Calculated properties

formula, symmetry, system, expt., method, remark, result
Ta2NbSi6, C222, -0.5% biaxial strain in the (001) plane, -, CHGNet 0.3.0 (machine-learned potential), -, "energy relative to the unstrained structure 0.548 meV atom⁻¹; average in-plane normal stress (+ tensile, − compressive) -0.909 GPa"
hexagonal Sc2AgSnN4, "P-6m2, No. 187", -, -, PET-MAD-S 1.6 (machine-learned potential), -, bulk modulus K 153 GPa
B1 RbBr, -, -, volume = 40.65 Å³/atom (diffraction), PET-OMat-S (machine-learned potential), -, mean atomic volume 43.3 Å3/atom
spinel ZnCr2S4, "Fd-3m, No. 227", "uniaxial ε_[001] = -1.5%, ε⊥ = 0", -, r2SCAN, -, largest atomic spin magnetic moment 2.750 μB
monoclinic BaZrSb6, "C2/m, No. 12", -, -, PBE, -, mean atomic volume 32.4 Å3/atom
orthorhombic Li3VO4, "Pmn2_1, No. 31", pressurized to 12 GPa, -, PBE, doubtful, electron effective mass 3.37 m_0
Mo, Fm-3m, -, "Mo (Im-3m): band gap = 0 eV (a metal, no gap)", PBEsol, -, computed band gap Eg 0.00 eV
cubic Ti3NbC4, "P-43m, No. 215", -, -, r2SCAN+SOC, -, mean atomic volume 13.4 Å3/atom